Calculations on CoPt2Cu [Pmmm] with GGA-PBEsol yield a lattice constant a of 2.707 Å, a lattice constant b of 3.584 Å and a lattice constant c of 5.411 Å.
With HSE03, we obtain for the (11-20) surface of Pb2SeTe [R-3m] (6.6 Å film) (remark: doubtful: the step to a band edge, which was taken from another method's bands, may not hold here) a theoretical band gap of 0.00 eV. When bulk PbSe0.5Te0.5 (alloy, Fm-3m) is measured, the band gap is 0.3 eV (300 K, optical gap).
Calculations on omega-phase Ti with GGA-PBE yield a theoretical band gap of 0.00 eV. Experimentally, Ti (P63/mmc) has a band gap of 0 eV (a metal, no gap).
Calculations on a sheet of ZrPtS2Se2 [Pm] (4 layers) with r²SCAN+rVV10 (remark: doubtful) yield an electron affinity of 5.00 eV.